Within r²SCAN+U, Fe$_4$B$_6$O$_{13}$ (I-42m, no. 121) is found to have a bulk modulus B of 191 GPa.
Within HSE06, Li$_4$SiO$_4$ (C2, no. 5) is found to have a theoretical minimum direct band gap of 7.36 eV.
Within PBE, TiTaP (P-62m, no. 189) is found to have a volume per atom of 15.4 Å3/atom.
Within HSE06+D3, PbIF (P4/nmm, no. 129) is found to have a formation enthalpy of -1.55 eV/atom.
Ir$_2$PdB$_3$ (P6$_3$/mmc, no. 194) was studied in r²SCAN, where its net magnetic moment μ equals 0.00 μ_B/atom.
Within HSE06, KCrN$_2$H$_2$ (R-3m, no. 166) is found to have a theoretical minimum direct band gap of 2.15 eV.
Within r²SCAN+rVV10, LiEuInS$_3$ (Cmcm, no. 63) is found to have a formation enthalpy of -1.51 eV/atom.
Within r²SCAN, Rb$_2$CrSiTe$_4$ (I222, no. 23) is found to have a formation enthalpy of -0.65 eV/atom.
K$_2$Pt (Fm-3m, no. 225) was studied in r²SCAN+rVV10, where its theoretical electronic band gap equals 1.57 eV.
Within r²SCAN+U, Fe$_5$Rh$_3$O$_{12}$ (P1, no. 1) is found to have a formation enthalpy of -1.40 eV/atom.
Within r²SCAN, CdZn$_4$ (P-3m1, no. 164) is found to have a formation enthalpy of 0.08 eV/atom.
CsLu5Se8 (Immm) was studied in r²SCAN with spin-orbit coupling, where its valley splitting at the valence band maximum (r2SCAN) equals 0.000 meV.
CaCoF$_6$ (R-3, no. 148) was studied in r²SCAN+U (remark: the magnetic order is undecided), where its maximum local magnetic moment equals 0.89 Bohr magnetons, its spontaneous magnetization equals 0.11 T and its min(E$_{non}$-FM) − E$_{FM}$ equals 0.0 meV per magnetic atom.
Rb$_2$CrI$_4$ (P2$_1$/c, no. 14) was studied in r²SCAN+rVV10, where its maximum local magnetic moment equals 3.71 Bohr magnetons, its spontaneous magnetization equals 0.00 T and its min(E$_{non}$-FM) − E$_{FM}$ equals -1 meV per magnetic atom.
Within r²SCAN, Cs3Mo5S10Cl3 (P21) is found to have a theoretical electronic band gap of 1.52 eV.
Within r²SCAN+rVV10, Nb$_2$SiTe$_4$ (P2$_1$/c, no. 14) is found to have a density of 6.58 g/cm^3, an energy relative to competing phases of -26 meV per atom and a cohesive energy E$_c$ of 4.62 eV/atom.
Within HSE06, Rb$_2$NiI$_4$ (P4/mmm, no. 123) is found to have a theoretical electronic band gap of 1.87 eV.
Within PBE, Rb$_3$LuCl$_6$ (R-3, no. 148) is found to have a formation enthalpy of -2.16 eV/atom.
Na$_2$CdSe$_2$ (P-3m1, no. 164) was studied in r²SCAN+rVV10, where its formation enthalpy equals -1.03 eV/atom.
Within r²SCAN+U, V$_2$ReO$_6$ (P4$_2$/mnm, no. 136) is found to have a formation enthalpy of -2.24 eV/atom.
ThC$_7$ (C2/m, no. 12) (no spin) was studied in r²SCAN+rVV10, where its formation enthalpy equals -0.08 eV/atom.
Within r²SCAN, TeO$_2$ (Pca2$_1$, no. 29) is found to have a formation enthalpy of -1.04 eV/atom. When TeO2 (P43212) is measured, the formation enthalpy is -322.7 kJ/mol, or -1.115 eV/atom (298.15 K).
Within r²SCAN, Mg2AuP2 (R-3m) is found to have a net magnetic moment μ of 0.00 μ_B/atom.
Within r²SCAN, Nb$_2$IrZn$_2$Ga (Cmcm, no. 63) is found to have a density of 10.68 g/cm^3, an energy relative to competing phases of -2 meV per atom, a cohesive energy E$_c$ of 4.69 eV/atom and a density of states at the Fermi level of 0.40 per eV per atom.